Computed values

HSE06 hybrid DFT gives rhombohedral Sc2SbSe in R-3m a density of states within about 0.2 eV of the Fermi level of 0.380 states/eV per atom and a mean Fermi velocity of 6.169 10⁵ m/s. HSE06 hybrid DFT gives monoclinic SnMg4Sr4Sb3 in Pm a density of states within about 0.4 eV of the Fermi level of 0.354 states/eV per atom. MS-B86bl predicts that tetragonal PbPd7P2 in I4/mmm (-2.4% (001) biaxial strain) (remark: doubtful) has a density of states within about 0.2 eV of the Fermi level of 0.393 states/eV per atom. GGA-PBEsol gives rhombohedral Sc2MgSiSe6 in R-3 a hole mass (harmonic mean over directions) of 0.189 m_e, a shear modulus (Hill average) of 26.51 GPa, a Young's modulus (Hill average) of 67.37 GPa, an elastic constant C11 of 77.13 GPa and an elastic constant C12 of 25.69 GPa. r2SCAN meta-GGA predicts that Nb6MnTl in Pm-3 has a density of states within about 0.2 eV of the Fermi level of 0.653 states/eV per atom, a shear modulus (Hill average) of 73.38 GPa, a Young's modulus (Hill average) of 194.3 GPa, an elastic constant C11 of 347.2 GPa, an elastic constant C12 of 102.6 GPa and an elastic constant C44 of 51.45 GPa. HSE06 hybrid DFT predicts that rhombohedral NiPt4Ti5Ge5 in R3m has a calculated band gap of 1.22 eV. revPBE0 predicts that orthorhombic NbKO3 (shear strain of +4.5% between the [001] and [100] directions) (remark: doubtful: the cells may differ in a second way, such as a distortion that only some of them made, so their differences needn't come from the stated change) has a calculated smallest direct gap of 5.400 eV. HSE06 hybrid DFT predicts that monoclinic Ni2CoWMoSi4 in C2 (pressure: 8 GPa) has a volume of 13.3 Å³ per atom. r2SCAN meta-GGA predicts that ScNbCoSi2 in C2/m has a density of states within about 0.2 eV of the Fermi level of 0.627 states/eV per atom. rev-vdW-DF2 gives tetragonal TiCaO3 in P4mm a volume of 11.8 Å³ per atom. In the lab, TiCaO3 (Pnma) shows a volume of 11.18 Å³/atom (diffraction). GGA-PBEsol predicts that rhombohedral Ga4Ag3Pt in R3 has a volume of 16.1 Å³ per atom. HSE06 hybrid DFT predicts that L21 InAg2Gd has a calculated band gap of 0.00 eV. MACE-MPA-0 (machine-learned potential) predicts that Ta2Cr2AlC3 in P63/mmc has a volume of 11.3 Å³ per atom. HSE06 hybrid DFT predicts that orthorhombic CuPtRhTi in Pmmm has an energy of formation of -0.80 eV per atom. r2SCAN meta-GGA predicts that monoclinic ordered Ba0.5Sr0.5O2 in C2/m (pressure: 4 GPa) has an onset of strong absorption (10 per μm) of 6.623 eV, a reflectance at 589 nm of 9.570 %, a refractive index at 589 nm of 1.896, an extinction coefficient at 589 nm of 0.000, a refractive index at 193 nm of 2.345 and an extinction coefficient at 193 nm of 0.062. r2SCAN meta-GGA predicts that monoclinic InAuGeSe2S2 in C2 has a calculated smallest direct gap of 1.231 eV.